According to hybrid DFT (HSE06), tetragonal RbCo₂Se₂ (space group I4/mmm) has a density of electronic states g(E) within roughly 0.4 eV on either side of the Fermi level of 0.151 states/eV per atom, a degree of spin polarisation around E_F of -99.95 % and a largest local magnetic moment (spin contribution) of 2.358 μ_B. Experimentally, RbCo2Se2 (I4/mmm) has an ordered moment of 0.59 μB (single crystal, for Co, SQUID-VSM magnetisation).

At the BEEF-vdW level, O substituting for N (site 1 of 6) in HfZr4TiN6 (space group P3m1) (1 in 18) shows a density of electronic states g(E) within roughly 0.4 eV on either side of the Fermi level of 0.354 states/eV per atom.

According to DFT (LDA), neutral Asᵢ in orthorhombic Ba₂GaAsP (space group Pmmn) (30-atom supercell) has a density of electronic states g(E) within roughly 0.4 eV on either side of the Fermi level of 0.324 states/eV per atom.

At the TM level, B_{C} in monoclinic Sn₂Si₅C (space group Pm) (substitution level 1/4) shows a density of electronic states g(E) within roughly 0.4 eV on either side of the Fermi level of 0.199 states/eV per atom.

At the hybrid DFT (HSE06) level, neutral V_{Ga} in hexagonal BaAu₃Ga₂ (space group P6/mmm) (36-atom supercell) shows a density of electronic states g(E) within roughly 0.4 eV on either side of the Fermi level of 0.396 states/eV per atom.

At the HISS level, Cu_{Pt} in cubic Nb₆PtAg (space group Pm3̄) (substitution level 1/4) shows a density of electronic states g(E) within roughly 0.4 eV on either side of the Fermi level of 0.817 states/eV per atom.

According to SG4, neutral Al_{C} (next to 6 Nb) in trigonal TiNb₅Al₂C₄ (space group P3̄m1) (48-atom supercell) has a density of electronic states g(E) within roughly 0.4 eV on either side of the Fermi level of 0.308 states/eV per atom.

At the DFT (PBEsol) level, neutral V_{Cd} in tetragonal Pd₅CdP (space group P4/mmm) (28-atom supercell) shows a density of electronic states g(E) within roughly 0.4 eV on either side of the Fermi level of 0.552 states/eV per atom.

According to DFT (PBEsol), F_{O} (3-fold site) in orthorhombic SrCu₂O₃ (space group Cmmm) (doped with 16.7% fluorine) has a density of electronic states g(E) within roughly 0.4 eV on either side of the Fermi level of 0.320 states/eV per atom.

At the r²SCAN+SOC level, monoclinic CdCu₁₁As₄S₁₂Se₄ (space group Cm) shows a density of electronic states g(E) within roughly 0.4 eV on either side of the Fermi level of 0.256 states/eV per atom.

According to DFT (PBEsol), Sr_{Ba} in hexagonal BaPtZn (space group P6₃/mmc) (substitution level 1/8) (remark: doubtful) has a density of electronic states g(E) within roughly 0.4 eV on either side of the Fermi level of 0.394 states/eV per atom.

According to TM, Fe_{Co} in monoclinic ScCoTiSi₂ (space group C2/m) (substitution level 1/6) has a density of electronic states g(E) within roughly 0.4 eV on either side of the Fermi level of 0.631 states/eV per atom.

At the hybrid DFT (HSE06) level, Y2Pt5Cu5 (space group Pmmm) shows a density of electronic states g(E) within roughly 0.4 eV on either side of the Fermi level of 0.268 states/eV per atom.

According to AM05, Ag_{Ir} in trigonal IrGe₄ (space group P3₁21) (substitution level 1/6) has a density of electronic states g(E) within roughly 0.4 eV on either side of the Fermi level of 0.249 states/eV per atom.

At the DFT (PBEsol) level, NiPd3Au3In2 (space group Cm) shows a density of electronic states g(E) within roughly 0.4 eV on either side of the Fermi level of 0.484 states/eV per atom, a Voigt–Reuss–Hill shear modulus of 34.39 GPa, an isotropic Young's modulus in the Voigt–Reuss–Hill (VRH) scheme of 96.49 GPa, a frequency of the highest optical mode at Γ in the computed cell of 187.1 cm^-1, a mixing energy relative to Pd₄Au₃In₂ and Ni₄Au₃In₂ in the C2/m structure of 12.48 meV atom⁻¹ and a Poisson's ratio ν_H in the Hill approximation of 0.403.

According to HSE03, Pb substituting for Mg (12-fold site) in SrMg6Zn4 (space group P-6m2) (1 in 18) has a density of electronic states g(E) within roughly 0.4 eV on either side of the Fermi level of 0.338 states/eV per atom.

At the hybrid DFT (HSE06) level, Mg4YAg (space group Pmma) shows a density of electronic states g(E) within roughly 0.4 eV on either side of the Fermi level of 0.406 states/eV per atom.

According to HSE12, a neutral Al vacancy (next to 8 Al and 2 Fe) in LaFeAl11 (space group P-1) (26-atom cell) has a density of electronic states g(E) within roughly 0.4 eV on either side of the Fermi level of 0.339 states/eV per atom.

According to DFT (PBEsol), Mg2Sc6C (space group Fm-3m) has a density of electronic states g(E) within roughly 0.4 eV on either side of the Fermi level of 1.168 states/eV per atom.

At the DFT (PBEsol) level, neutral Ag_{Sn} (site 1 of 2) in tetragonal Ag₁₂GaSn₃ (space group P4/mmm) (32-atom supercell) shows a density of electronic states g(E) within roughly 0.4 eV on either side of the Fermi level of 0.304 states/eV per atom.

According to hybrid DFT (HSE06), orthorhombic LaNi₄Si (space group Cmmm) has a density of electronic states g(E) within roughly 0.4 eV on either side of the Fermi level of 0.412 states/eV per atom.

According to hybrid DFT (HSE06), neutral Rh_{Mg} in cubic MgTiIrRh (space group F4̄3m) (32-atom supercell) has a density of electronic states g(E) within roughly 0.4 eV on either side of the Fermi level of 0.321 states/eV per atom.

According to DFT (r2SCAN), hexagonal Zr₅GaSn₃ (space group P6₃/mcm) has a density of electronic states g(E) within roughly 0.4 eV on either side of the Fermi level of 0.598 states/eV per atom.

According to DFT (LDA), rhombohedral Mg₂YCu₂Ge₂ (space group R3̄m) has a density of electronic states g(E) within roughly 0.4 eV on either side of the Fermi level of 0.217 states/eV per atom.

According to TASK, neutral Pdᵢ in tetragonal TiPd₅Si (space group P4/mmm) (28-atom supercell) has a density of electronic states g(E) within roughly 0.4 eV on either side of the Fermi level of 0.290 states/eV per atom.

According to r²SCAN+rVV10, Pt substituting for Rh (site 1 of 3) in Ru4Rh3Co5 (space group P3m1) (8.33% Pt) has a density of electronic states g(E) within roughly 0.4 eV on either side of the Fermi level of 1.024 states/eV per atom, a degree of spin polarisation around E_F of -9.99 %, a net μ_spin per cell of 41.4 μ_B and a largest local magnetic moment (spin contribution) of 2.081 μ_B.

At the DFT (r2SCAN) level, monoclinic CoNi₂Si₆ (space group C2/m) (remark: doubtful: the k-mesh, or the interpolation on it, may be too coarse) shows a density of electronic states g(E) within roughly 0.4 eV on either side of the Fermi level of 0.156 states/eV per atom.

According to SCAN, Nb2PN (space group P63/mmc) has a density of electronic states g(E) within roughly 0.4 eV on either side of the Fermi level of 0.531 states/eV per atom.

At the DFT (PBEsol) level, Cu substituting for Pt in Co7Pt (space group Fm-3m) (1 in 4) shows a density of electronic states g(E) within roughly 0.4 eV on either side of the Fermi level of 1.134 states/eV per atom, a degree of spin polarisation around E_F of -63.36 %, a net μ_spin per cell of 47.64 μ_B and a largest local magnetic moment (spin contribution) of 1.784 μ_B.

At the rVV10 level, neutral Hᵢ in monoclinic TaMoS₂Te₂ (space group Pm) (24-atom supercell) (remark: doubtful: the average over energy may be far from the value at the Fermi level itself, and can even change the other way) shows a density of electronic states g(E) within roughly 0.4 eV on either side of the Fermi level of 0.520 states/eV per atom.

According to DFT (r2SCAN), orthorhombic TlCdSb (space group Pnma) has a density of electronic states g(E) within roughly 0.4 eV on either side of the Fermi level of 0.088 states/eV per atom.

According to rev-vdW-DF2, Mo6GaSi (space group Pm-3) has a density of electronic states g(E) within roughly 0.4 eV on either side of the Fermi level of 0.475 states/eV per atom.